PbSb2O6 (P-31m): theory against experiment

Lattice constant a: calculated: DFT-PBE 5.382 Å; DFT-PBEsol 5.334 Å; DFT-r2SCAN 5.318 Å; DFT-HSE06 5.31 Å | experiment: 5.298 Å (hexagonal, X-ray diffraction); 5.3 Å (PbSb2O6 type)
Lattice constant c: calculated: DFT-PBEsol 5.366 Å; DFT-HSE06 5.448 Å; DFT-r2SCAN 5.405 Å; DFT-PBE 5.471 Å | experiment: 5.372 Å (diffraction); 5.379 Å (diffraction)
Band gap: calculated: MS2 2.12 eV; r²SCANh 3.40 eV; DFT (LDA) 1.88 eV; PBE+SOC 1.91 eV; DFT-HSE06 3.34 eV; PW91 1.98 eV; mBJ 3.09 eV; RPBE 1.81 eV; GW (G0W0@PBE) 3.54 eV; revTPSS 2.02 eV; DFT-r2SCAN 2.59 eV; PBE0 3.81 eV; DFT-PBE 1.94 eV; WC 1.83 eV | experiment: 3.54 eV (powder, UV-vis diffuse reflectance)
Volume: calculated: MS2 14.55 Å³/atom; DFT-PBE 15.25 Å³/atom; DFT (LDA) 14.26 Å³/atom; DFT-PBEsol 14.69 Å³/atom; SCAN 14.61 Å³/atom; PET-MAD-S 1.6 (machine-learned potential) 14.84 Å³/atom; RPBE 16.19 Å³/atom; HSE06+D3 14.32 Å³/atom; DFT-HSE06 14.76 Å³/atom; r²SCAN+rVV10 14.52 Å³/atom; r²SCANh 14.61 Å³/atom; vdW-DF-cx 15.22 Å³/atom; DFT-r2SCAN 14.72 Å³/atom; LAK 14.97 Å³/atom | experiment: 14.54 Å³/atom (diffraction)